Relaxed structures from a DFT study of Mn on Ga's site in GaSb (F-43m)

They can include metastable forms and reference structures, such as a clean host or a free molecule. Learned potentials proposed many of the starting structures, and made any amorphous part.

A periodic cell (Ga26MnSb27, charge +1, net moment 3 μB), relaxed in HSE06:
54
Lattice="9.157 0 -9.157 0 9.157 -9.157 9.157 9.157 0" pbc="T T T"
Sb 10.689 10.644 -16.781
Sb 13.725 13.721 -16.786
Sb 16.715 16.76 -16.721
Ga 9.172 12.193 -15.266
Ga 9.172 6.123 -15.236
Ga 12.22 9.185 -15.248
Sb 10.695 7.641 -13.719
Sb 7.638 10.693 -13.716
Sb 13.732 10.701 -13.737
Sb 10.682 13.725 -13.744
Sb 16.785 13.723 -13.727
Sb 13.736 16.767 -13.735
Ga 6.116 6.108 -12.195
Ga 12.208 6.102 -12.202
Ga 9.159 9.159 -12.199
Ga 15.238 9.173 -12.234
Ga 12.197 12.215 -12.202
Sb 10.744 16.761 -10.761
Sb 10.684 4.563 -10.673
Sb 7.64 7.628 -10.675
Sb 13.728 7.635 -10.689
Sb 4.595 10.691 -10.676
Sb 10.679 10.688 -10.675
Sb 16.76 10.657 -10.716
Sb 13.742 13.721 -10.685
Sb 7.635 13.757 -10.677
Ga 9.159 6.095 -9.155
Ga 15.243 6.116 -9.158
Ga 6.111 9.157 -9.157
Ga 12.202 9.155 -9.158
Ga 9.155 12.224 -9.158
Mn 9.148 18.243 -9.163
Ga 6.112 3.044 -9.136
Ga 3.069 6.125 -9.138
Ga 3.047 12.194 -9.148
Sb 7.644 4.563 -7.626
Sb 4.59 7.642 -7.618
Sb 10.678 7.626 -7.635
Sb 7.634 10.688 -7.637
Sb 13.715 10.684 -7.63
Sb 10.675 13.753 -7.636
Ga 6.079 0.046 -6.066
Ga 3.049 3.083 -6.108
Ga 6.109 6.101 -6.109
Ga 12.203 6.105 -6.112
Ga 9.153 9.156 -6.114
Ga 6.113 12.215 -6.113
Sb 4.58 4.585 -4.576
Sb 7.622 7.635 -4.59
Sb 10.681 10.686 -4.601
Ga 3.087 0.048 -3.081
Ga 9.152 6.114 -3.076
Ga 0.015 3.045 -3.048
Ga 6.112 3.08 -3.044

A periodic cell (Ga26MnSb27, net moment 4 μB), relaxed in HSE06:
54
Lattice="9.157 0 -9.157 0 9.157 -9.157 9.157 9.157 0" pbc="T T T"
Ga 12.193 12.207 -18.29
Sb 10.663 10.669 -16.806
Sb 13.72 13.724 -16.79
Sb 16.748 16.726 -16.742
Ga 12.197 9.205 -15.272
Ga 9.183 12.208 -15.277
Ga 15.253 12.216 -15.256
Ga 9.149 6.099 -15.24
Sb 10.691 7.638 -13.745
Sb 7.642 10.691 -13.735
Sb 13.732 10.676 -13.738
Sb 10.681 13.725 -13.749
Sb 16.786 13.726 -13.724
Sb 13.735 16.789 -13.736
Ga 6.107 6.113 -12.205
Ga 12.209 6.121 -12.204
Ga 9.164 9.157 -12.211
Ga 15.27 9.207 -12.201
Ga 12.215 12.216 -12.216
Ga 18.292 12.217 -12.197
Ga 9.172 15.257 -12.226
Sb 10.687 4.573 -10.685
Sb 7.636 7.634 -10.678
Sb 13.748 7.64 -10.688
Sb 4.578 10.69 -10.671
Sb 10.686 10.688 -10.685
Sb 16.797 10.685 -10.674
Sb 7.632 13.743 -10.682
Sb 13.747 13.725 -10.683
Sb 10.729 16.726 -10.722
Ga 6.117 3.059 -9.175
Ga 3.073 6.099 -9.161
Ga 9.158 6.096 -9.156
Ga 12.213 9.157 -9.161
Ga 9.158 12.216 -9.155
Mn 9.145 18.237 -9.167
Ga 15.245 6.1 -9.144
Ga 6.102 9.157 -9.15
Sb 7.63 4.574 -7.625
Sb 4.569 7.639 -7.621
Sb 10.678 7.634 -7.634
Sb 7.628 10.689 -7.627
Sb 13.738 10.689 -7.639
Sb 10.685 13.739 -7.628
Ga 6.108 0.025 -6.103
Ga 3.054 3.062 -6.101
Ga 6.11 6.121 -6.103
Ga 12.207 6.111 -6.108
Ga 9.152 9.158 -6.099
Sb 4.581 4.587 -4.575
Sb 7.626 7.639 -4.564
Sb 10.673 10.69 -4.575
Ga 3.053 0.025 -3.05
Ga 6.109 3.062 -3.048

A periodic cell (Ga26MnSb27, charge -1, net moment 5 μB), relaxed in HSE06:
54
Lattice="9.157 0 -9.157 0 9.157 -9.157 9.157 9.157 0" pbc="T T T"
Ga 12.193 12.197 -18.29
Ga 15.253 15.258 -18.281
Sb 10.664 10.683 -16.808
Sb 13.722 13.722 -16.797
Sb 16.745 16.759 -16.742
Ga 12.192 9.203 -15.278
Ga 9.182 12.197 -15.278
Ga 15.254 12.212 -15.255
Ga 12.208 15.249 -15.262
Ga 18.287 15.259 -15.251
Ga 15.253 18.298 -15.25
Sb 10.684 7.641 -13.752
Sb 7.628 10.695 -13.745
Sb 13.732 10.675 -13.738
Sb 10.672 13.724 -13.748
Sb 16.795 13.726 -13.726
Sb 13.735 16.782 -13.735
Ga 12.209 6.126 -12.204
Ga 9.156 9.159 -12.219
Ga 15.275 9.205 -12.195
Ga 6.112 12.219 -12.202
Ga 12.215 12.213 -12.216
Ga 18.293 12.203 -12.195
Ga 9.191 15.26 -12.213
Ga 15.264 15.252 -12.207
Ga 12.221 18.298 -12.216
Sb 10.69 4.578 -10.689
Sb 7.632 7.634 -10.682
Sb 13.754 7.642 -10.68
Sb 4.571 10.695 -10.685
Sb 10.684 10.688 -10.684
Sb 16.798 10.697 -10.671
Sb 13.745 13.725 -10.675
Sb 7.633 13.758 -10.679
Sb 10.731 16.76 -10.722
Ga 9.157 6.093 -9.156
Ga 6.096 9.159 -9.157
Ga 12.219 9.16 -9.153
Ga 9.159 12.219 -9.155
Ga 15.275 12.203 -9.176
Ga 12.221 15.258 -9.182
Mn 9.146 18.23 -9.166
Sb 7.625 4.578 -7.622
Sb 4.563 7.641 -7.628
Sb 10.682 7.634 -7.631
Sb 7.63 10.688 -7.629
Sb 13.745 10.694 -7.625
Sb 10.684 13.756 -7.629
Ga 3.05 3.062 -6.105
Ga 6.111 6.127 -6.103
Ga 9.16 9.16 -6.093
Sb 4.58 4.595 -4.576
Sb 7.634 7.642 -4.557
Sb 10.687 10.693 -4.566

A periodic cell (Ga26MnSb27, charge -2, net moment 4 μB), relaxed in HSE06:
54
Lattice="9.157 0 -9.157 0 9.157 -9.157 9.157 9.157 0" pbc="T T T"
Ga 12.21 12.214 -18.286
Ga 15.271 15.248 -18.289
Sb 10.7 10.719 -16.77
Sb 13.729 13.747 -16.79
Sb 16.779 16.77 -16.781
Ga 12.201 9.194 -15.27
Ga 9.182 12.212 -15.26
Ga 15.251 12.21 -15.262
Ga 12.208 15.26 -15.257
Ga 15.271 18.279 -15.276
Sb 10.685 7.631 -13.759
Sb 7.633 10.683 -13.749
Sb 13.737 10.68 -13.734
Sb 10.675 13.745 -13.738
Sb 16.796 13.742 -13.737
Sb 13.734 16.812 -13.735
Ga 12.212 6.12 -12.208
Ga 9.157 9.148 -12.224
Ga 15.272 9.198 -12.197
Ga 6.103 12.189 -12.209
Ga 12.207 12.208 -12.221
Ga 18.284 12.216 -12.208
Ga 9.178 15.248 -12.195
Ga 15.253 15.257 -12.222
Ga 12.194 18.28 -12.199
Sb 10.691 4.579 -10.685
Sb 7.631 7.635 -10.684
Sb 13.763 7.636 -10.677
Sb 4.563 10.684 -10.678
Sb 10.689 10.677 -10.687
Sb 16.779 10.716 -10.688
Sb 7.631 13.731 -10.679
Sb 13.734 13.742 -10.68
Sb 10.69 16.769 -10.692
Ga 9.157 6.102 -9.156
Ga 6.091 9.149 -9.157
Ga 12.223 9.155 -9.158
Ga 9.158 12.195 -9.157
Ga 15.259 12.218 -9.186
Ga 12.195 15.25 -9.184
Mn 0.008 9.158 -9.149
Sb 7.627 4.579 -7.623
Sb 4.557 7.631 -7.629
Sb 10.685 7.642 -7.627
Sb 7.628 10.679 -7.625
Sb 13.756 10.687 -7.628
Sb 10.692 13.733 -7.626
Ga 6.107 6.121 -6.1
Ga 9.155 9.157 -6.09
Ga 12.211 12.192 -6.103
Ga 9.131 15.249 -6.123
Sb 4.583 4.579 -4.574
Sb 10.685 10.688 -4.556
Sb 7.636 7.638 -4.549

A periodic cell (Ga26MnSb27, charge -4, net moment 2 μB), relaxed in HSE06 with forces of up to 0.15 eV/Å left:
54
Lattice="9.157 0 -9.157 0 9.157 -9.157 9.157 9.157 0" pbc="T T T"
Ga 12.229 12.2 -18.271
Sb 13.737 13.754 -16.775
Sb 16.875 16.773 -16.844
Sb 10.723 10.723 -16.733
Ga 18.286 15.253 -15.273
Ga 15.311 18.225 -15.308
Ga 9.197 12.217 -15.229
Ga 15.24 12.194 -15.243
Ga 12.229 15.265 -15.247
Sb 7.627 10.684 -13.755
Sb 10.688 7.61 -13.738
Sb 13.728 10.663 -13.729
Sb 16.778 13.746 -13.74
Sb 10.706 13.767 -13.722
Sb 13.737 16.838 -13.726
Ga 9.163 9.154 -12.224
Ga 6.109 12.197 -12.201
Ga 12.232 12.206 -12.22
Ga 9.188 15.267 -12.186
Ga 15.256 15.268 -12.224
Ga 12.15 18.235 -12.162
Sb 10.689 4.551 -10.683
Sb 7.634 7.645 -10.678
Sb 13.767 7.623 -10.664
Sb 4.543 10.689 -10.696
Sb 10.704 10.699 -10.688
Sb 16.768 10.717 -10.733
Sb 7.629 13.766 -10.689
Sb 13.746 13.757 -10.686
Sb 10.579 16.815 -10.613
Ga 9.156 6.077 -9.157
Ga 12.223 9.143 -9.162
Ga 6.082 9.163 -9.153
Ga 9.146 12.208 -9.165
Ga 15.251 12.193 -9.2
Ga 12.16 15.276 -9.218
Mn 9.156 0.112 -9.141
Ga 6.143 15.252 -9.111
Sb 7.632 4.557 -7.624
Sb 4.546 7.629 -7.644
Sb 10.687 7.636 -7.624
Sb 7.612 10.71 -7.624
Sb 13.763 10.673 -7.622
Sb 10.671 13.759 -7.635
Ga 6.096 6.099 -6.118
Ga 3.051 9.149 -6.098
Ga 9.14 9.158 -6.096
Ga 12.202 12.196 -6.127
Sb 4.572 4.577 -4.581
Sb 7.628 7.623 -4.572
Sb 10.695 10.688 -4.57
Ga 6.111 9.155 -3.055
Ga 9.133 12.203 -3.08
Ga 3.063 6.089 -3.037

A periodic cell (Ga26MnSb27, charge -4, net moment 4 μB), relaxed in HSE06:
54
Lattice="9.157 0 -9.157 0 9.157 -9.157 9.157 9.157 0" pbc="T T T"
Ga 12.231 12.224 -18.281
Sb 16.869 16.78 -16.851
Sb 13.752 13.769 -16.781
Sb 10.718 10.747 -16.746
Ga 12.197 9.174 -15.268
Ga 15.239 12.202 -15.26
Ga 12.22 15.268 -15.252
Ga 15.309 18.213 -15.311
Ga 9.189 12.229 -15.231
Sb 7.628 10.678 -13.759
Sb 10.689 7.632 -13.738
Sb 13.74 10.668 -13.73
Sb 10.693 13.773 -13.713
Sb 16.788 13.76 -13.747
Sb 13.734 16.84 -13.732
Ga 12.216 6.104 -12.197
Ga 9.156 9.159 -12.221
Ga 6.098 12.183 -12.213
Ga 12.213 12.204 -12.225
Ga 18.282 12.207 -12.235
Ga 9.167 15.256 -12.185
Ga 15.244 15.266 -12.231
Ga 12.149 18.218 -12.165
Sb 10.691 4.567 -10.683
Sb 7.634 7.643 -10.679
Sb 13.768 7.637 -10.664
Sb 4.548 10.679 -10.688
Sb 10.696 10.694 -10.677
Sb 16.767 10.727 -10.72
Sb 7.63 13.725 -10.679
Sb 13.729 13.768 -10.684
Sb 10.593 16.789 -10.616
Ga 9.152 6.083 -9.162
Ga 6.082 9.156 -9.16
Ga 12.219 9.15 -9.156
Ga 9.155 12.205 -9.151
Ga 15.242 12.199 -9.201
Ga 12.158 15.257 -9.195
Mn 9.16 0.096 -9.145
Ga 6.14 15.26 -9.129
Sb 7.635 4.563 -7.628
Sb 4.554 7.635 -7.635
Sb 10.687 7.635 -7.625
Sb 7.625 10.69 -7.62
Sb 13.778 10.673 -7.62
Sb 10.696 13.737 -7.608
Ga 6.098 6.096 -6.124
Ga 9.15 9.151 -6.098
Ga 12.212 12.162 -6.112
Ga 9.134 15.256 -6.127
Sb 4.582 4.579 -4.576
Sb 7.637 7.623 -4.571
Sb 10.693 10.678 -4.549
Ga 6.114 9.163 -3.054

A periodic cell (Ga26MnSb27, charge +1, net moment 5 μB), relaxed in HSE06:
54
Lattice="9.157 0 -9.157 0 9.157 -9.157 9.157 9.157 0" pbc="T T T"
Ga 12.195 12.215 -18.292
Sb 10.669 10.666 -16.8
Sb 13.719 13.715 -16.783
Sb 16.735 16.719 -16.726
Ga 12.202 9.208 -15.267
Ga 9.179 12.215 -15.274
Ga 15.257 12.224 -15.258
Ga 9.146 6.102 -15.233
Sb 10.689 13.714 -13.752
Sb 10.688 7.629 -13.739
Sb 7.634 10.686 -13.733
Sb 13.732 10.676 -13.738
Sb 16.779 13.718 -13.721
Sb 13.735 16.773 -13.735
Ga 9.138 3.066 -12.201
Ga 6.109 6.122 -12.203
Ga 12.212 6.13 -12.204
Ga 9.159 9.169 -12.211
Ga 15.265 9.209 -12.207
Ga 12.213 12.223 -12.213
Sb 10.689 4.569 -10.687
Sb 7.636 7.627 -10.676
Sb 13.746 7.631 -10.683
Sb 4.579 10.686 -10.679
Sb 10.684 10.679 -10.681
Sb 16.789 10.683 -10.682
Sb 7.633 13.739 -10.681
Sb 13.749 13.717 -10.689
Sb 10.742 16.718 -10.737
Ga 6.114 3.065 -9.174
Ga 3.076 6.102 -9.166
Ga 9.157 6.104 -9.156
Ga 6.1 9.17 -9.154
Ga 12.215 9.17 -9.157
Ga 9.159 12.229 -9.155
Mn 9.144 18.225 -9.17
Ga 15.242 6.103 -9.139
Sb 7.626 4.569 -7.623
Sb 4.572 7.63 -7.625
Sb 10.678 7.626 -7.636
Sb 7.631 10.679 -7.63
Sb 13.737 10.685 -7.632
Sb 10.684 13.737 -7.627
Ga 6.098 0.027 -6.093
Ga 3.053 3.073 -6.103
Ga 6.108 6.13 -6.102
Ga 12.206 6.119 -6.109
Ga 9.156 9.169 -6.1
Sb 4.58 4.581 -4.576
Sb 7.63 7.63 -4.569
Sb 10.68 10.685 -4.577
Ga 3.062 0.027 -3.06
Ga 9.175 6.102 -3.075
Ga 6.108 3.076 -3.048

A periodic cell (Ga26MnSb27, charge +1, net moment 3 μB), relaxed in DD-RSH-CAM:
54
Lattice="9.157 0 -9.157 0 9.157 -9.157 9.157 9.157 0" pbc="T T T"
Sb 10.701 10.666 -16.77
Sb 13.724 13.72 -16.784
Sb 16.697 16.737 -16.699
Ga 9.173 12.197 -15.263
Ga 9.17 6.118 -15.23
Ga 12.221 9.188 -15.248
Sb 10.697 7.64 -13.72
Sb 7.636 10.694 -13.716
Sb 13.732 10.704 -13.737
Sb 10.684 13.724 -13.745
Sb 16.784 13.723 -13.726
Sb 13.736 16.764 -13.734
Ga 6.116 6.108 -12.194
Ga 12.208 6.101 -12.202
Ga 9.158 9.16 -12.201
Ga 15.237 9.177 -12.234
Ga 12.196 12.217 -12.2
Sb 10.767 16.738 -10.781
Sb 10.685 4.562 -10.674
Sb 7.641 7.627 -10.673
Sb 13.729 7.634 -10.69
Sb 4.595 10.693 -10.678
Sb 10.678 10.686 -10.674
Sb 16.746 10.683 -10.729
Sb 13.743 13.72 -10.686
Sb 7.635 13.759 -10.676
Ga 9.159 6.093 -9.156
Ga 15.238 6.111 -9.155
Ga 6.109 9.158 -9.157
Ga 12.205 9.156 -9.158
Ga 9.155 12.226 -9.158
Mn 9.147 18.235 -9.165
Ga 6.109 3.048 -9.138
Ga 3.075 6.12 -9.141
Ga 3.05 12.198 -9.147
Sb 7.643 4.562 -7.626
Sb 4.589 7.641 -7.616
Sb 10.677 7.626 -7.636
Sb 7.635 10.686 -7.638
Sb 13.716 10.686 -7.629
Sb 10.675 13.756 -7.637
Ga 6.076 0.042 -6.062
Ga 3.048 3.084 -6.11
Ga 6.109 6.1 -6.11
Ga 12.203 6.106 -6.112
Ga 9.154 9.156 -6.112
Ga 6.115 12.216 -6.114
Sb 4.58 4.584 -4.576
Sb 7.62 7.635 -4.589
Sb 10.682 10.687 -4.601
Ga 3.091 0.043 -3.085
Ga 0.013 3.05 -3.051
Ga 9.153 6.11 -3.081
Ga 6.114 3.082 -3.042

A periodic cell (Ga26MnSb27, net moment 4 μB), relaxed in DD-RSH-CAM:
54
Lattice="9.157 0 -9.157 0 9.157 -9.157 9.157 9.157 0" pbc="T T T"
Ga 12.196 12.21 -18.29
Sb 10.676 10.683 -16.794
Sb 13.719 13.723 -16.788
Sb 16.725 16.712 -16.719
Ga 12.2 9.205 -15.27
Ga 9.183 12.211 -15.274
Ga 15.254 12.217 -15.257
Ga 9.148 6.096 -15.236
Sb 10.683 13.724 -13.751
Sb 10.692 7.636 -13.746
Sb 7.641 10.692 -13.735
Sb 13.732 10.678 -13.738
Sb 16.783 13.725 -13.723
Sb 13.735 16.788 -13.736
Ga 6.107 6.115 -12.205
Ga 12.21 6.122 -12.204
Ga 9.163 9.158 -12.213
Ga 15.267 9.207 -12.203
Ga 12.214 12.217 -12.216
Ga 18.292 12.22 -12.201
Ga 9.174 15.254 -12.229
Sb 10.689 4.572 -10.686
Sb 7.636 7.634 -10.677
Sb 13.749 7.639 -10.688
Sb 4.578 10.691 -10.673
Sb 10.685 10.687 -10.684
Sb 16.783 10.701 -10.687
Sb 7.632 13.745 -10.682
Sb 13.748 13.725 -10.685
Sb 10.753 16.713 -10.744
Ga 6.113 3.062 -9.175
Ga 3.077 6.096 -9.163
Ga 9.158 6.095 -9.156
Ga 6.101 9.158 -9.15
Ga 12.214 9.158 -9.16
Ga 9.158 12.219 -9.155
Mn 9.145 18.228 -9.168
Ga 15.24 6.096 -9.142
Sb 7.628 4.573 -7.623
Sb 4.569 7.637 -7.62
Sb 10.677 7.634 -7.635
Sb 7.629 10.687 -7.628
Sb 13.738 10.69 -7.638
Sb 10.685 13.74 -7.627
Ga 6.101 0.024 -6.096
Ga 3.054 3.062 -6.102
Ga 6.11 6.122 -6.102
Ga 12.207 6.113 -6.107
Ga 9.153 9.159 -6.098
Sb 4.58 4.586 -4.575
Sb 7.626 7.638 -4.563
Sb 10.675 10.691 -4.575
Ga 3.06 0.024 -3.056
Ga 6.109 3.063 -3.047

A periodic cell (Ga26MnSb27, charge -1, net moment 5 μB), relaxed in DD-RSH-CAM with forces of up to 0.11 eV/Å left:
54
Lattice="9.157 0 -9.157 0 9.157 -9.157 9.157 9.157 0" pbc="T T T"
Ga 12.196 12.2 -18.293
Ga 15.248 15.253 -18.282
Sb 10.676 10.697 -16.796
Sb 13.721 13.721 -16.795
Sb 16.726 16.743 -16.723
Ga 12.195 9.203 -15.275
Ga 9.18 12.201 -15.275
Ga 15.255 12.212 -15.256
Ga 12.207 15.25 -15.263
Ga 18.288 15.254 -15.246
Ga 15.247 18.301 -15.244
Sb 10.685 7.641 -13.752
Sb 7.627 10.696 -13.743
Sb 13.732 10.677 -13.738
Sb 10.675 13.723 -13.748
Sb 16.793 13.725 -13.725
Sb 13.735 16.779 -13.735
Ga 12.21 6.127 -12.205
Ga 9.156 9.159 -12.219
Ga 15.272 9.204 -12.198
Ga 6.113 12.221 -12.202
Ga 12.214 12.212 -12.216
Ga 18.295 12.207 -12.199
Ga 9.19 15.255 -12.218
Ga 15.265 15.253 -12.206
Ga 12.227 18.301 -12.222
Sb 10.692 4.58 -10.69
Sb 7.633 7.635 -10.681
Sb 13.754 7.642 -10.681
Sb 4.572 10.696 -10.686
Sb 10.683 10.687 -10.683
Sb 16.784 10.713 -10.685
Sb 13.746 13.724 -10.678
Sb 7.634 13.759 -10.679
Sb 10.751 16.744 -10.74
Ga 9.157 6.093 -9.156
Ga 6.095 9.159 -9.157
Ga 12.22 9.16 -9.154
Ga 9.159 12.219 -9.155
Ga 15.27 12.207 -9.173
Ga 12.227 15.252 -9.18
Mn 9.146 18.225 -9.167
Sb 7.624 4.58 -7.621
Sb 4.563 7.64 -7.627
Sb 10.681 7.634 -7.632
Sb 7.631 10.687 -7.63
Sb 13.742 10.695 -7.625
Sb 10.683 13.756 -7.63
Ga 3.05 3.063 -6.105
Ga 6.11 6.127 -6.101
Ga 9.16 9.16 -6.093
Sb 4.581 4.595 -4.576
Sb 7.634 7.642 -4.557
Sb 10.688 10.694 -4.568

A periodic cell (Ga26MnSb27, charge -2, net moment 4 μB), relaxed in DD-RSH-CAM with forces of up to 0.16 eV/Å left:
54
Lattice="9.157 0 -9.157 0 9.157 -9.157 9.157 9.157 0" pbc="T T T"
Ga 12.206 12.225 -18.287
Ga 15.263 15.249 -18.297
Sb 10.707 10.729 -16.762
Sb 13.737 13.743 -16.787
Sb 16.747 16.753 -16.744
Ga 12.2 9.191 -15.269
Ga 9.18 12.224 -15.262
Ga 15.261 18.293 -15.258
Sb 10.693 7.634 -13.758
Sb 7.643 10.689 -13.747
Sb 13.734 10.679 -13.736
Sb 10.676 13.741 -13.729
Sb 16.798 13.745 -13.744
Sb 13.734 16.795 -13.733
Ga 12.214 6.121 -12.208
Ga 9.16 9.143 -12.225
Ga 15.269 9.2 -12.2
Ga 6.098 12.189 -12.213
Ga 12.21 12.2 -12.217
Ga 18.286 12.225 -12.213
Ga 9.168 15.251 -12.204
Ga 15.261 15.252 -12.213
Ga 12.21 18.295 -12.209
Sb 10.693 4.584 -10.689
Sb 7.635 7.643 -10.68
Sb 13.765 7.638 -10.682
Sb 4.564 10.69 -10.668
Sb 10.691 10.676 -10.688
Sb 16.765 10.736 -10.705
Sb 7.632 13.723 -10.678
Sb 13.727 13.745 -10.677
Sb 10.724 16.754 -10.722
Ga 9.155 6.1 -9.16
Ga 6.09 9.145 -9.155
Ga 12.222 9.153 -9.162
Ga 9.159 12.185 -9.155
Ga 15.257 12.225 -9.186
Ga 12.203 15.244 -9.173
Sb 7.624 4.584 -7.623
Sb 4.555 7.636 -7.623
Sb 10.683 7.644 -7.631
Sb 7.627 10.678 -7.624
Sb 13.759 10.685 -7.635
Sb 10.694 13.724 -7.623
Ga 6.105 6.122 -6.102
Ga 12.202 6.105 -6.106
Ga 9.152 9.155 -6.093
Ga 6.097 12.201 -6.103
Ga 12.217 12.182 -6.1
Ga 9.143 15.243 -6.112
Sb 4.582 4.581 -4.576
Sb 7.63 7.641 -4.551
Sb 10.681 10.688 -4.557
Mn 9.153 9.153 -0.001

A periodic cell (Ga26MnSb27, charge -4, net moment 2 μB), relaxed in DD-RSH-CAM with forces of up to 0.10 eV/Å left:
54
Lattice="9.157 0 -9.157 0 9.157 -9.157 9.157 9.157 0" pbc="T T T"
Ga 12.24 12.213 -18.277
Sb 13.758 13.752 -16.776
Sb 16.798 16.759 -16.78
Sb 10.758 10.751 -16.712
Ga 15.279 18.29 -15.276
Ga 9.187 12.23 -15.239
Sb 10.698 7.612 -13.744
Sb 7.639 10.704 -13.738
Sb 13.742 10.66 -13.724
Sb 16.797 13.741 -13.74
Sb 10.687 13.772 -13.717
Sb 13.734 16.823 -13.737
Ga 9.167 9.148 -12.226
Ga 6.097 12.198 -12.203
Ga 12.218 12.205 -12.222
Ga 9.169 15.251 -12.196
Ga 15.259 15.266 -12.22
Ga 12.187 18.285 -12.196
Sb 10.689 4.552 -10.679
Sb 13.763 7.621 -10.675
Sb 7.634 7.655 -10.68
Sb 4.559 10.687 -10.676
Sb 10.695 10.698 -10.689
Sb 16.747 10.727 -10.737
Sb 7.636 13.745 -10.68
Sb 13.73 13.765 -10.685
Sb 10.654 16.788 -10.69
Ga 9.154 6.087 -9.163
Ga 12.217 9.146 -9.168
Ga 9.153 12.191 -9.155
Ga 15.249 12.211 -9.196
Ga 12.169 15.26 -9.197
Mn 9.172 0.085 -9.127
Ga 6.087 9.143 -9.145
Ga 6.129 15.241 -9.135
Sb 7.635 4.572 -7.633
Sb 4.541 7.626 -7.639
Sb 10.674 7.651 -7.631
Sb 7.614 10.692 -7.624
Sb 13.75 10.693 -7.636
Sb 10.675 13.743 -7.63
Ga 6.095 6.093 -6.125
Ga 12.208 6.105 -6.109
Ga 3.065 9.148 -6.093
Ga 9.135 9.144 -6.092
Ga 6.099 12.185 -6.089
Ga 12.21 12.193 -6.112
Ga 9.139 15.241 -6.116
Sb 4.57 4.59 -4.577
Sb 7.618 7.613 -4.574
Sb 10.675 10.691 -4.579
Ga 6.11 9.143 -3.059
Ga 9.135 12.199 -3.071
Ga 3.053 6.085 -3.038

A periodic cell (Ga26MnSb27, charge -4, net moment 4 μB), relaxed in DD-RSH-CAM:
54
Lattice="9.157 0 -9.157 0 9.157 -9.157 9.157 9.157 0" pbc="T T T"
Ga 12.224 12.23 -18.282
Sb 13.743 13.775 -16.784
Sb 16.792 16.764 -16.78
Sb 10.727 10.752 -16.74
Ga 12.205 9.178 -15.259
Ga 15.248 12.208 -15.268
Ga 15.282 18.276 -15.276
Ga 9.184 12.227 -15.244
Sb 10.7 7.634 -13.742
Sb 7.646 10.687 -13.745
Sb 13.735 10.696 -13.732
Sb 10.682 13.769 -13.727
Sb 16.794 13.763 -13.74
Sb 13.734 16.825 -13.735
Ga 9.162 9.144 -12.219
Ga 6.1 12.175 -12.212
Ga 12.202 12.207 -12.216
Ga 18.283 12.214 -12.228
Ga 9.162 15.24 -12.197
Ga 15.253 15.269 -12.215
Ga 12.19 18.28 -12.192
Sb 10.693 4.579 -10.683
Sb 13.774 7.628 -10.679
Sb 7.637 7.661 -10.673
Sb 4.562 10.691 -10.669
Sb 10.7 10.689 -10.678
Sb 16.743 10.739 -10.733
Sb 7.637 13.725 -10.679
Sb 13.725 13.767 -10.674
Sb 10.677 16.768 -10.689
Ga 9.149 6.087 -9.166
Ga 6.083 9.143 -9.153
Ga 12.222 9.13 -9.17
Ga 9.155 12.182 -9.155
Ga 15.245 12.211 -9.195
Ga 12.181 15.248 -9.177
Mn 9.158 0.067 -9.149
Ga 6.127 15.239 -9.142
Sb 7.629 4.574 -7.628
Sb 4.554 7.632 -7.621
Sb 10.683 7.651 -7.633
Sb 7.627 10.688 -7.617
Sb 13.767 10.676 -7.634
Sb 10.695 13.73 -7.617
Ga 6.096 6.085 -6.113
Ga 12.202 6.112 -6.108
Ga 9.143 9.133 -6.099
Ga 12.21 12.155 -6.11
Ga 9.144 15.247 -6.114
Sb 4.585 4.563 -4.576
Sb 7.628 7.625 -4.559
Sb 10.682 10.678 -4.557
Ga 3.062 6.089 -3.05
Ga 6.1 9.164 -3.064

A periodic cell (Ga26MnSb27, charge +1, net moment 5 μB), relaxed in DD-RSH-CAM:
54
Lattice="9.157 0 -9.157 0 9.157 -9.157 9.157 9.157 0" pbc="T T T"
Ga 12.188 12.21 -18.288
Sb 10.671 10.667 -16.799
Sb 13.717 13.713 -16.793
Sb 16.717 16.705 -16.71
Ga 12.195 9.21 -15.274
Ga 9.184 12.21 -15.282
Ga 15.253 12.224 -15.254
Ga 9.148 6.106 -15.235
Sb 10.678 13.713 -13.753
Sb 10.689 7.634 -13.742
Sb 7.64 10.689 -13.735
Sb 13.732 10.663 -13.738
Sb 16.79 13.716 -13.72
Sb 13.735 16.784 -13.735
Ga 9.134 3.061 -12.192
Ga 6.108 6.119 -12.204
Ga 12.21 6.129 -12.202
Ga 9.161 9.169 -12.211
Ga 15.271 9.212 -12.201
Ga 12.217 12.224 -12.217
Sb 10.759 16.705 -10.754
Sb 10.687 4.567 -10.685
Sb 7.635 7.629 -10.677
Sb 13.748 7.635 -10.685
Sb 4.578 10.689 -10.674
Sb 10.687 10.684 -10.684
Sb 16.788 10.683 -10.683
Sb 7.636 13.743 -10.678
Sb 13.75 13.715 -10.678
Ga 6.122 3.06 -9.177
Ga 3.076 6.106 -9.164
Ga 9.157 6.104 -9.156
Ga 6.1 9.169 -9.152
Ga 12.215 9.169 -9.158
Ga 9.159 12.226 -9.155
Mn 9.145 18.213 -9.169
Ga 15.242 6.106 -9.142
Sb 7.629 4.567 -7.625
Sb 4.57 7.634 -7.623
Sb 10.679 7.629 -7.635
Sb 7.628 10.684 -7.627
Sb 13.738 10.688 -7.636
Sb 10.682 13.74 -7.63
Ga 6.1 0.034 -6.095
Ga 3.051 3.072 -6.105
Ga 6.11 6.129 -6.104
Ga 12.206 6.117 -6.109
Ga 9.155 9.169 -6.099
Sb 4.58 4.582 -4.576
Sb 7.629 7.635 -4.566
Sb 10.675 10.688 -4.575
Ga 3.06 0.034 -3.057
Ga 9.173 6.105 -3.074
Ga 6.111 3.073 -3.046
